## (001)-oriented HfGeTe₃ surface [Pnma]
r²SCAN results
ionization potential: 4.77 eV

## Nb₂CuCS₂ [P3m1]
r²SCAN results
ρ_calc: 6.14 g cm⁻³
ΔE vs. competing phases: 35 meV/atom
E_coh per atom: 5.88 eV per atom
D(EF): 0.25 per eV per atom

## (101̄0)-oriented Fe₃Zr surface [P6₃/mmc]
r²SCAN results
WF: 3.90 eV

## Zr9TiIn2 [Pmmm]
r²SCAN results
ΔHf: -0.16 eV per atom

## Ni2GaS3 [Cc]
r²SCAN results
ΔHf: -0.57 eV per atom

## Gd₂CaTe₄ [P2/m]
r²SCAN results
shear modulus G: 22 GPa
modulus of elasticity: 55 GPa

## rocksalt NiO
Boltzmann equation in r2SCAN+U results
remark: without scattering by spins
r2SCAN+U Boltzmann-transport phonon thermal conductivity anisotropy factor (highest/lowest direction) at T = 300 K: 1.00
lowest directional κL at 300 K (r2SCAN+U, phonon BTE): 42.23 W/m-K
average lattice thermal conductivity at 300 K from the Boltzmann transport equation with r2SCAN+U: 42.23 W/m-K
average lattice thermal conductivity at 300 K for a grain size of 20 nm (r2SCAN+U): 11.1 W/m-K
expt.: thermal conductivity = 30 W/(m K) (300 K)

## Mg₃Te₂Se [Cmc2₁], temperature: 600, bands: hse06, carriers: holes, doping: 19
strained cells' levels (r2SCAN, without spin-orbit coupling) results
deformation potential constant for holes: 2.3 eV

## Sr₂Sb₂O₇ weberite
G₀W₀@r2SCAN (with r2SCAN's spin-orbit coupling added) results
calculated direct bandgap Eg,dir (G0W0 with SOC): 4.36 eV
calculated energy difference between the lowest direct and fundamental quasiparticle gaps (G₀W₀ including spin–orbit coupling): 0.31 eV

## Ti₃AlN₄ [Pm3̄m]
G₀W₀@r2SCAN results
hot-electron lifetime at 2 eV (G0W0): 2.1 fs
electron λ_inel (2 eV, G₀W₀): 0.5 nm
electron λ_inel (5 eV, G₀W₀): 0.4 nm
G0W0 quasiparticle lifetime of holes 2 eV below the Fermi level: 3.8 fs
inelastic mean free path (IMFP) of 2 eV holes from G₀W₀: 2.6 nm

## GaMnGe [P4/nmm]
r²SCAN results
ΔHf: -0.12 eV per atom

## RhLaSe₃ [Pnma]
r2SCAN+rVV10 results
BTE-calculated LTC along the a axis at 300 K using r2SCAN: 2.88 W/m-K
lattice thermal conductivity along the b axis at 300 K (BTE, r2SCAN): 7.44 W/m-K
c-axis lattice thermal conductivity at 300 K from the Boltzmann transport equation with r2SCAN: 2.19 W/m-K
Λ at κ_cum/κL = 0.5 (r2SCAN phonon BTE, 300 K): 25.5 nm
direction-averaged phonon thermal conductivity of the isotopically pure crystal at 300 K from the Boltzmann transport equation with r2SCAN: 4.26 W/m-K
four-phonon scattering rate of heat-carrying phonons normalized to their total rate at 300 K (Boltzmann equation, r2SCAN functional): 6.6 %

## (210)-oriented SnPdLa surface [Pnma]
r²SCAN results
specific surface energy: 0.95 J/m2

## VTaGeC [P3̄m1]
the Boltzmann equation for a metal (on r2SCAN's electron-phonon coupling, with PBEsol's spin-orbit correction) results
r2SCAN electron mean free path at 300 K, including any spin-orbit correction: 5.5 nm
phonon-limited electrical resistivity at 300 K (r2SCAN, including any spin-orbit correction): 29.25 μΩ-cm
r2SCAN resistivity of a square wire of width 8 nm at 300 K, including any spin-orbit correction: 41.0 μΩ-cm
Drude transport lifetime τtr at T = 300 K: 8.8 fs
resistivity anisotropy ρ_max/ρ_min (r2SCAN, with any spin-orbit correction): 1.66
phonon-limited resistivity at 300 K along the most conductive direction (r2SCAN, with any spin-orbit correction): 25.37 μΩ-cm

## Zr₂HfN₄ [Pnma], wavelength: 430, thickness: 500, diameter: 20, bias: 1.2, gap: HSE06, bands: semilocal
AMSET (on r2SCAN's bands) results
electron mobility (μe) in the PD: 27.3 cm²/(V s)
mobility μp of holes in the photodiode material: 68.3 cm²/(V s)

## Mo₃ThRb₂O₁₂ [C2/c]
an optimally tuned hybrid with spin-orbit coupling results
calculated energy band gap: 6.13 eV

## BeCaO₂ [P3₁21], temperature: 300, grain: 1
r²SCAN results
r2SCAN-BTE phonon thermal conductivity at 300 K, maximised over all directions: 10.57 W/m-K
direction-averaged phonon thermal conductivity of the isotopically pure crystal at 300 K from the Boltzmann transport equation with r2SCAN: 9.43 W/m-K
four-phonon scattering rate of heat-carrying phonons normalized to their total rate at 300 K (Boltzmann equation, r2SCAN functional): 3.9 %
Λ at κ_cum/κL = 0.5 (r2SCAN phonon BTE, 300 K): 47.3 nm
BTE-calculated LTC along the a axis at 300 K using r2SCAN: 8.75 W/m-K
lattice thermal conductivity along the b axis at 300 K (BTE, r2SCAN): 8.75 W/m-K

## (213̄1)-oriented CoFe₄Th surface [P6̄m2]
r²SCAN results
specific surface energy: 2.06 J/m2

## As₂Te₂S [R3̄m]
r2SCAN+rVV10 results
ΔHf: -0.04 eV per atom

## Hf₃MgN₄ [Pm3̄m]
r²SCAN results
reflectivity difference ΔR between polarisations at λ = 633 nm: 0 points

## Rh₃Y₂La₂ [I2₁3]
anisotropic Eliashberg theory in r2SCAN results
anisotropic Migdal–Eliashberg critical temperature Tc calculated with r²SCAN: 1.3 K

## BiSrLi [Pnma], carriers: holes
HSE06 without spin-orbit coupling, averaged at 300 K, over all directions results
average hole effective mass (HSE06, no SOC): 0.268 m₀

## GaTi₂Ge₃ [Amm2]
linear response in r2SCAN results
λep (r2SCAN): 0.22

## VTiC [I4̄2d]
r²SCAN results
r2SCAN resistivity of a square wire of width 8 nm at 300 K, including any spin-orbit correction: 41.4 μΩ-cm
Drude relaxation time at 300 K (r2SCAN, with any spin-orbit correction): 14.4 fs
phonon contribution to the resistivity at 77 K from Ziman's formula with the r2SCAN functional and any spin-orbit coupling (SOC) correction: 4.37 μΩ-cm
unscreened plasma frequency (r2SCAN, spin-orbit corrected where applicable): 2.77 eV
phonon-limited TCR at 300 K (r2SCAN, including any SOC correction): 0.415 % per K
resistivity anisotropy ρ_max/ρ_min (r2SCAN, with any spin-orbit correction): 1.87